compound  symmetry  case  functional  remark  calculated band gap [eV]  experimental value
cuprite-type Ag2O  -  -  PBE  doubtful: so small a gap may close between the k-points  0.04  band gap 1.35 eV (approximate)
BaSrHf2O6  Pmm2  biaxially strained by +3% in the (100) plane  r²SCAN  -  4.16  -
GaAlN2  P4/mmm  under uniaxial strain of -2% in the [001] direction  LDA  -  1.23  -
InCrF4  P-43m  -  LDA  -  0.00  -
HfZrTi2O8  Cm  -  PBE0  -  5.20  -
GeSiO4  F-43m  -  HSE06@PBE  -  6.30  -
SrMg2As2  P-3m1  -  PBEsol  -  1.25  -
MgSnGe2O4  I4mm  -  r²SCAN0  -  2.51  -
tetragonal HfO2  -  -  LDA  -  4.37  HfO2 (monoclinic, P21/c): band gap 5.7 eV
zinc-blende SiGe  F-43m  -  r²SCAN+rVV10  -  0.73  Si0.5Ge0.5 (alloy, amorphous): optical gap 1.43 eV (film, hydrogenated a-Si,Ge:H, about 50 at.% Ge, magnetron sputtered, Tauc plot)
Sn  P63/mmc  +1.6% biaxial strain in the (11-20) plane, other dimensions held  vdW-DF-cx  -  0.00  unstrained Sn (α): band gap 0.0 eV (300 K, direct)
ScInSe2Te  -  ultrathin sheet  HSE06+D3(BJ)  -  0.80  -
β-Si3N4  -  P63/m before relaxation  WC  -  4.16  Si3N4 (amorphous): band gap 5.0 eV (298 K)
In2CuBi  Fm-3m  at 8 GPa  PBE+D3(BJ)  -  0.00  -
CsO3Cl  Pmn2_1  biaxially strained by +4.5% in the (100) plane  HSE06@PBE  -  7.11  -
In2GeSiO7  Cm  +3% shear strain between [100] and [010]  LDA  -  2.33  -
AlPO4  I-4  -  HSE06@PBE  -  7.56  AlPO4 (phase not stated): optical gap 8.1 eV
InGaTe2  I222  biaxially strained by -3% in the (001) plane  HSEsol  -  0.32  -
Mn6FePtN2  P4/mmm  -  PBE  doubtful  0.00  -
InGa4As5  Imm2  biaxially strained by +2% in the (001) plane  mBJ  -  0.69  Ga0.8In0.2As (alloy, F-43m): band gap 1.13 eV (film, 300 K, direct, epitaxial single crystal on (100) GaAs, n = 1e17 to 1e18 cm-3, electroreflectance)
CsN3  P4/mmm  -  LDA  -  3.60  -
TiHfO4  Cmmm  -  GW (G0W0 from PBE)  -  3.71  TiHfO4 (orthorhombic, Pbcn): optical gap 3.42 eV (film, annealed, indirect allowed transition, XPS Hf:Ti 0.38:0.62, optical absorption)
wurtzite BAs  P63mc  +2% biaxial strain in the (0001) plane  PBEsol  -  0.96  unstrained BAs (cubic (zinc blende), F-43m): band gap 1.82 eV (single crystal, 300 K, UV-visible absorption)
AgGaSeTe  Cc  -  PBE  -  0.31  -
VMoO5  I4mm  at the lattice parameters of HfMoO5  PBE  -  0.00  unstrained VMoO5 (P4/n): optical gap 0.9 eV (direct allowed plot, lower of two edges, photoacoustic spectroscopy)
NiTa2  Fm-3m  -  PBE+rVV10L  -  0.00  NiTa2 (C16, I4/mcm): band gap 0 eV (a metal, no gap)
Ta4Co7Cu  C2/m  +1% biaxial strain in the (100) plane  AM05  -  0.00  -
TlGaSSe  P3m1  -  GW (G0W0 from PBE)  doubtful: the step to a band edge, which was taken from another method's bands, may not hold here  0.37  -
Ag2MgC2O6  R-3  at the lattice parameters of Na2MgC2O6  HSE06  -  3.31  -
paraguanajuatite (Bi2Se3)  -  -  MS2  -  0.25  band gap 0.3 eV (rhombohedral, single crystal)
TaMoC2  Pmm2  on the lattice of WMoC2  PBE  -  0.00  -
Ga3AlAs3Sb  Pm  -  PBE  -  0.00  -